First-principles data

Formula; Symmetry; System; Method; Remark; Result; measured
HfZrNi4B4; Cmmm; -; DFT (r2SCAN); -; "calculated density 8.925 g/cm³; average distance from each atom to its closest neighbor 2.082 Å; unit-cell parameter a 4.834 Å; unit-cell parameter b 8.721 Å; unit-cell parameter c 4.835 Å; average distance between Hf and its 16 nearest neighbours 2.672 Å"; -
NiO2F2; P-1; on the lattice of PdO2F2; r2SCAN+rVV10; -; softest optical mode frequency at q = 0 (negative if unstable) 114.5 cm⁻¹; -
WCu3As2; P-4m2; -; hybrid DFT (HSE06); without LO-TO splitting; highest Γ-point phonon frequency 249 cm⁻¹; -
CuSe; C2/m; -; vdW-DF3-opt2; -; computed band gap 0.0 eV; -
ordered Mg0.2Zn0.8S; R3m; -; r2SCAN+rVV10; -; formation energy per atom -1.2 eV/atom; -
V5TaC3; R3; -; DFT (LDA); doubtful: the average over energy may be far from the value at the Fermi level itself, and can even change the other way; DOS near EF (about ±0.2 eV) 0.464 states/eV per atom; -
K2NiF4-type Ca2SiO4; I4/mmm; -; hybrid DFT (HSE06); -; volume 11 Å^3/atom; Ca2SiO4 (P21/c): volume 14.02 Å³/atom (298 K, diffraction)
Li3CoO4; Cmmm; on the lattice of Li3IrO4; SevenNet-l3i5 (machine-learned potential); without LO-TO splitting; highest Γ-point phonon frequency 628 cm⁻¹; -